CoNiCuAl3 (P3m1) was studied in SevenNet-0 (machine-learned potential), where its formation energy equals -0.50 eV/atom.
rhombohedral ordered Ga₀.₇₅Al₀.₂₅P₀.₅As₀.₅ (R3m) was studied in HSE06 (remark: doubtful: it includes the strain energy of another functional's geometry), where its formation energy equals -0.52 eV/atom.
Within r2SCAN+SOC, Rh2PtIn (P4/mmm) is found to have a formation energy of -0.28 eV/atom.
Within PBEsol, tetragonal scandium gallium nitride Sc₆GaN₇ (I4/mmm) is found to have a formation energy of -1.77 eV/atom.
Within WC, tetragonal PdAuAgIn intermetallic (P4₂/mmc) is found to have a formation energy of -0.28 eV/atom.
monoclinic barium cobalt nickel germanide Ba₆CoNi₂Ge₃ (Cm) was studied in BEEF-vdW (remark: doubtful: it includes the strain energy of another functional's geometry), where its formation energy equals -0.31 eV/atom.
CsCl-type strontium telluride was studied in r²SCAN, where its formation energy equals -1.77 eV/atom.
Rb2HOCl (P21/m) was studied in LDA (remark: doubtful: it includes the strain energy of another functional's geometry), where its formation energy equals -1.75 eV/atom.
tetragonal magnesium rhodium aluminum silicide Mg₂Rh₄AlSi (P4/mmm) was studied in AM05 (remark: doubtful: it includes the strain energy of another functional's geometry), where its formation energy equals -0.82 eV/atom.
Within r²SCAN, monoclinic silver indium antimonide AgIn₄Sb (C2/m) (remark: doubtful: it includes the strain energy of another functional's geometry) is found to have a formation energy of 0.09 eV/atom.
Within r²SCAN, BiZnAsO (R-3m) (remark: doubtful: it includes the strain energy of another functional's geometry) is found to have a formation energy of -0.59 eV/atom.
Within WC, trigonal sodium calcium yttrium fluoride NaCaYF₆ (P3) is found to have a formation energy of -3.79 eV/atom.
trigonal ordered Hg₀.₂₅Zn₀.₇₅S₀.₂₅Se₀.₇₅ (P3m1) was studied in WC (remark: doubtful: it includes the strain energy of another functional's geometry), where its formation energy equals -0.55 eV/atom.
Within PET-OMAD-S+D3(BJ) (machine-learned potential), Al2P2Se5S (Cm) is found to have a formation energy of -0.33 eV/atom.
Within optB86b-vdW, HfPd (P21/m) (remark: doubtful: it includes the strain energy of another functional's geometry) is found to have a formation energy of -0.68 eV/atom. Experimentally, HfPd (Cmcm) has a formation enthalpy of -0.6986 eV/atom (high-temperature mixing calorimetry at 1400 K).
Within HSE06, tetragonal Y₄MnFeZn₂C₂ (I4/mmm) (remark: doubtful) is found to have a formation energy of -0.31 eV/atom.
Within r²SCAN, TiWCN (Amm2) is found to have a formation energy of -0.76 eV/atom.
tetragonal Hf₂MoCu intermetallic (P4/mmm) was studied in PBEsol, where its formation energy equals -0.13 eV/atom.
Within LDA, NbNi2 (Cmcm) (remark: doubtful: it includes the strain energy of another functional's geometry) is found to have a formation energy of -0.25 eV/atom.
orthorhombic LiGeNO (Pmmn) was studied in HSE06 (remark: doubtful: it includes the strain energy of another functional's geometry), where its formation energy equals -1.02 eV/atom.
Within r2SCAN+rVV10, tetragonal TiNbAl₂ intermetallic (P4/mmm) is found to have a formation energy of -0.43 eV/atom.
Within LDA, orthorhombic Zr₃Mn₃Co₃Si₂Ge (Imm2) (remark: doubtful: it includes the strain energy of another functional's geometry) is found to have a formation energy of -0.39 eV/atom.
Within HSE06, tetragonal Hf₃Ir₂Cu intermetallic (P4/mmm) is found to have a formation energy of -0.72 eV/atom.
Within PBEsol, hexagonal ordered Si₀.₅Ge₀.₅ (P6̄m2) is found to have a formation energy of 0.02 eV/atom.
rhombohedral cobalt palladium germanide CoPdGe₄ (R3̄m) was studied in r2SCAN+rVV10, where its formation energy equals -0.10 eV/atom.
Within MACE-MPA-0+D3(BJ) (machine-learned potential), RbLi2OCl (P4/mmm) is found to have a formation energy of -1.64 eV/atom.
tetragonal Rh₂CuAl intermetallic (P4/mmm) was studied in PET-OMat-S (machine-learned potential), where its formation energy equals -0.52 eV/atom.
cubic indium tantalate (InTaO₄) (F4̄3m) was studied in LDA (remark: doubtful: it includes the strain energy of another functional's geometry), where its formation energy equals -2.36 eV/atom.
Within PET-OMat-S (machine-learned potential), Mn2FePt9 (P-3m1) is found to have a formation energy of -0.32 eV/atom.
hexagonal YPt₂Al₃ intermetallic (P6/mmm) was studied in SOGGA, where its formation energy equals -0.99 eV/atom.
Within r2SCAN+SOC, trigonal hafnium zirconium vanadium nitride HfZr₂VN₄ (P3m1) is found to have a formation energy of -1.59 eV/atom.
trigonal ordered Hf₀.₅Ti₁.₅SiC₃ (P3m1) was studied in PBEsol, where its formation energy equals -0.10 eV/atom.